InZn₂AgSe₄ [#121] was studied in DFT-HSE06, where its calculated band gap equals 1.5 eV.

Al₂GeS [#122] was studied in DFT-HSE06, where its calculated band gap equals 1.8 eV.

LiAg2Cl3 [P-3m1] was studied in DFT-HSE06, where its calculated band gap equals 3.3 eV.

Within GW (G₀W₀@r²SCAN), YAP (yttrium monoaluminate) is found to have a calculated band gap of 8.4 eV.

Within DFT-HSE06, AgLa₅S₈ [#82] is found to have a calculated band gap of 2.4 eV.

TlLiCl₂ [#63] was studied in r²SCAN+rVV10, where its calculated band gap equals 3.6 eV.

Cu₂Rb₂Cl₅ [#46] was studied in DFT-HSE06, where its calculated band gap equals 0.0 eV.

Ti₄Fe₃CaO₁₂ [#204] was studied in r²SCAN+U, where its calculated band gap equals 1.6 eV.

pyrochlore yttrium hafnate [#227] was studied in HSE06 with spin-orbit coupling, where its calculated band gap equals 4.7 eV.

Cu2GeSe2S [Cmc21] was studied in DFT-r2SCAN, where its calculated band gap equals 0.3 eV.

OsNdBr [#164] was studied in DFT-HSE06 (remark: 4f levels left out), where its calculated band gap equals 0.0 eV.

Within DFT-HSE06, Li5TiAs3 [P21/c] is found to have a calculated band gap of 1.4 eV.

Within GW (G₀W₀@HSE06), calcite-type ScBO3 [R-3c] (start: HSE06) is found to have a calculated band gap of 8.2 eV.

Within DFT-HSE06, Zn₂SeS [#115] is found to have a calculated band gap of 2.7 eV.

VLi₂F₅ [#15] was studied in DFT-HSE06, where its calculated band gap equals 3.8 eV.

Within DFT-HSE06, NbLiRb₂Se₄ [#70] is found to have a calculated band gap of 2.5 eV.

CrRb₂Se₃ [#15] was studied in DFT-r2SCAN, where its calculated band gap equals 0.2 eV.

Within DFT-HSE06, Zn₃MgTe₄ [#121] is found to have a calculated band gap of 2.5 eV. In experiments on Zn3MgTe4 (alloy, F-43m), the band gap is 2.4 eV (UV-vis-NIR transmittance).

cubic calcium zirconium hexafluoride was studied in DFT-HSE06, where its calculated band gap equals 9.2 eV.

Zn5Te4S [P3m1] was studied in DFT-HSE06, where its calculated band gap equals 1.3 eV.

shandite-type Tl₂Pd₃S₂ was studied in DFT-r2SCAN, where its calculated band gap equals 0.0 eV.

NaCl-type neodymium monotelluride (spin-paired calculation) was studied in DFT-r2SCAN (remark: 4f levels left out), where its calculated band gap equals 0.0 eV.

ZrAgIn [F-43m] was studied in DFT-HSE06, where its calculated band gap equals 0.1 eV.

KNaS [Pnma] was studied in DFT-r2SCAN, where its calculated band gap equals 3.2 eV.